Crystal & Space group & Theory & Result \\
\hline
chalcopyrite CaGeN2 & - & an estimate of Ce³⁺'s light (r²SCAN+U ΔSCF and a learned potential's force constants, scaled to measurement) & predicted energy of the 5d–4f luminescence of Ce³⁺ 2.71 eV \\
ordered LiMg0.5Zn2.5In5Te2Se9 & C2 & r²SCAN+rVV10 & ΔHf -0.73 eV/atom \\
TiMoTe & I4/mmm & r²SCAN & ΔHf -0.25 eV/atom \\
sodium calcium niobium oxide Na3Ca2NbO6 & Fddd & GGA-PBEsol & shear modulus μ 58 GPa; Young modulus 142 GPa \\